Sc2(SeO3)2(SeO4) (space group P21/c) / r2SCAN+rVV10 / bulk modulus: 51 GPa
orthorhombic Cs2CoO3 (space group Cmce, orthorhombic) / r2SCAN+U / shear modulus G: 15 GPa / E-modulus: 38 GPa
orthorhombic La2SbS5 (space group Pbam, orthorhombic) / HSE / calculated energy gap: 0.51 eV
rhombohedral ZnGa4As4S (space group R3m, rhombohedral) / HSE / calculated minimum vertical gap between the valence and conduction bands: 1.43 eV / calculated SOC-corrected band gap: 1.31 eV
spinel cobalt rhodium oxide / r²SCAN / calculated minimum vertical gap between the valence and conduction bands: 1.03 eV
orthorhombic V3C (space group C2221, orthorhombic), start: r²SCAN / G0W0@r2SCAN / hot-electron lifetime at 2 eV (G0W0): 5.6 fs / inelastic mean free path (IMFP) of 2 eV electrons from G₀W₀: 0.8 nm / G0W0 hole lifetime at 2 eV: 4.2 fs / inelastic scattering length of holes at 2 eV in the G0W0 approximation: 0.6 nm / inelastic mean free path (IMFP) of 5 eV electrons from G₀W₀: 0.2 nm
rhombohedral calcium hexafluoroplatinate(IV) (space group R-3, rhombohedral) / r²SCAN / shear modulus G: 14 GPa / E-modulus: 34 GPa
DyAsO4 (space group I41/amd) / r²SCAN / cell volume per atom: 13.1 Å³ per atom; vs lab value: volume 13.10 Å³/atom (diffraction)
tetragonal ZrNi2Al5 (space group I4/mmm, tetragonal), (101) surface, no spin / r2SCAN+rVV10 / WF: 4.56 eV
monoclinic Ti6C5 (space group C2/m, monoclinic), element: C / r2SCAN, harmonic / RMS displacement of C along one axis at 298 K (r2SCAN): 0.058 angstrom
AgAlTe2 (space group P-4m2) / r²SCAN / bulk modulus: 48 GPa
MnFe3Al4 (space group P4/mmm), double counting: fixed, bands: r2scan, kelvin: 600 / r2SCAN+DMFT at 600 K with a fixed double counting, paramagnetic, with an assumed rate for phonons / paramagnetic ρ_DMFT(600 K): 51 μΩ·cm / S(600 K) from paramagnetic DMFT: 5 μV/K
Mg5Pd2 (space group P63/mmc), (10-11) surface / r²SCAN / WF: 3.60 eV
cubic TiCr2 (space group Fd-3m, cubic) / r²SCAN / cell volume per atom: 13.2 Å³ per atom; vs lab value: TiCr2 (P63/mmc): volume 14.05 Å³/atom (diffraction)
monoclinic V3Si2O8 (space group Pc, monoclinic) / Boltzmann equation in r2SCAN+U / wave-like tunneling fraction of the lattice thermal conductivity at room temperature from the Boltzmann transport equation with r2SCAN+U: 3.23 % / mean fractional linewidth ⟨Γ/ω⟩ at room temperature from the r2SCAN+U phonon Boltzmann equation: 0.95 %
monoclinic Ca3Ac2Ge4 (space group P21/c, monoclinic) / r²SCAN / mass per unit volume: 5.69 g/cc / formation energy with respect to competing phases: -72 meV per atom / E_coh: 4.07 eV per atom